Computed values

Calculations on Sc3Mg2AlB12 [P6/mmm] with r2SCAN yield a bulk modulus of 181 GPa. Calculations on AuAlSnTe4 [I-4] with HSE06+D3 yield a formation energy of -0.25 eV per atom. With r²SCAN+rVV10, we obtain for NdP3O9 [C2221] a formation energy of -2.75 eV per atom. Calculations on YB [R-3m] with phonons alone in r²SCAN, at 300 K yield a mean free path of electrons at 300 K in r2SCAN of 3.1 nm. Calculations on SrC3Cl [P21/m] with r2SCAN yield a net magnetic moment of 0.00 μB per atom. With r2SCAN, we obtain for Au2SnS2 [P21/c] a shear modulus of 4 GPa and a Young's modulus of 11 GPa. Calculations on Mg2TeSe [P3m1] with HSE06 yield a calculated band gap of 2.66 eV. With r²SCAN+rVV10, we obtain for Sr3BiN [P63/mmc] (temperature: 300) a lattice thermal conductivity in its best direction at 300 K by the Boltzmann equation in r2SCAN of 1.61 W/(m K), a mean lattice thermal conductivity with one isotope of each element at 300 K by the Boltzmann equation in r2SCAN of 1.50 W/(m K), a share of the heat-carrying phonons' scattering that is by four-phonon collisions at 300 K by the Boltzmann equation in r2SCAN of 14.3 %, a free path beyond which half of the heat is carried at 300 K by the Boltzmann equation in r2SCAN of 14.3 nm, a lattice thermal conductivity along a at 300 K by the Boltzmann equation in r2SCAN of 1.45 W/(m K) and a lattice thermal conductivity along b at 300 K by the Boltzmann equation in r2SCAN of 1.45 W/(m K). Calculations on LiAu2Sn [Fm-3m] with r2SCAN yield a volume of 18.1 Å³ per atom. Calculations on Fe2Sn3Sb [Fmm2] with r2SCAN yield a shear modulus of 43 GPa and a Young's modulus of 109 GPa. Calculations on PbPtSe3 [Cmcm] with Boltzmann equation in r²SCAN+rVV10 (remark: without scattering by electrons; metallic, and in good metals electrons carry most of the heat; the lattice part leaves out scattering by electrons, so may be too high) yield a ratio of the best direction's lattice thermal conductivity to the worst's at 300 K by the Boltzmann equation in r2SCAN of 5.28, a lattice thermal conductivity in its worst direction at 300 K by the Boltzmann equation in r2SCAN of 1.07 W/(m K) and a mean lattice thermal conductivity at 300 K by the Boltzmann equation in r2SCAN of 2.83 W/(m K). Calculations on ordered RuSe0.5S1.5 [R-3] with r2SCAN yield a volume of 15.6 Å³ per atom. Calculations on NaBa2SrTi2Ta2O12 [R-3m] with r2SCAN yield a density of 6.73 g/cm³, an energy above competing phases of 13 meV/atom, a cohesive energy of 6.56 eV/atom and a states at Fermi level of 0.12 per eV per atom. Calculations on TlBaLaSc2Se2S4 [Cc] with r2SCAN yield a volume of 25.8 Å³ per atom. With r²SCAN+rVV10, we obtain for Sr7LaBi6Br2 [P4/mmm] a ratio of the second-greatest to the greatest of the three principal plasma energies of 1, a share of sunlight that a flat surface absorbs of 67 %, a transmittance of daylight through a film 200 nm thick of 3 %, a plasmonic quality −ε1/ε2 at 555 nm of 0.00, a reflectance at 555 nm of 20 % and a contrast of the reflectance between polarisations at 555 nm of 1 points. Calculations on Mg2CuAl3 [P63/mmc] with PBEsol yield a calculated band gap of 0.00 eV. Calculations on rock-salt CrN with r2SCAN yield a bulk modulus of 268 GPa. Measurements on it find a bulk modulus of 257 GPa (powder, 300 K, synchrotron X-ray diffraction in a large-volume press). With r2SCAN, we obtain for AgInMo2O8 [P2/c] (temperature: 300) a lattice thermal conductivity along c at 300 K by the Boltzmann equation in r2SCAN of 3.26 W/(m K). Calculations on the (02-1) surface of K2GeH2 [P-1] with r2SCAN (remark: perhaps lowered by a distortion) yield a surface energy of 0.15 J/m². With r2SCAN, we obtain for HgBe4TeSe3 [R3m] a formation energy of -0.65 eV per atom. Calculations on Hg2Ga3 [I-43d] with r2SCAN yield a width of the hyperbolic range of photon energy of 0.00 eV, a chroma C* of 1, a lightness L* of 93, a redness a* of 1, a yellowness b* of 1 and a least plasma energy over polarisations of 4.26 eV. Calculations on Ag6Cd3Sb4Se9S3 [R3] (temperature: 300) with Boltzmann equation in r²SCAN yield a mean lattice thermal conductivity in r2SCAN at 300 K of 0.35 W/(m K), a lattice thermal conductivity in its worst direction at 300 K by the Boltzmann equation in r2SCAN of 0.34 W/(m K), a ratio of the best direction's lattice thermal conductivity to the worst's at 300 K by the Boltzmann equation in r2SCAN of 1.06, a mean width of the phonons, as a share of their frequency, at 300 K by the Boltzmann equation in r2SCAN of 6.96 % and a share of the lattice thermal conductivity that is tunnelling between modes at 300 K by the Boltzmann equation in r2SCAN of 39.68 %. With PBEsol, we obtain for ordered Sn0.75Ge0.25 [Pmn21] a net magnetic moment of 0.00 μB per atom. Calculations on NiTaO4 [I41md] with r²SCAN+U yield a calculated least direct gap of 0.94 eV.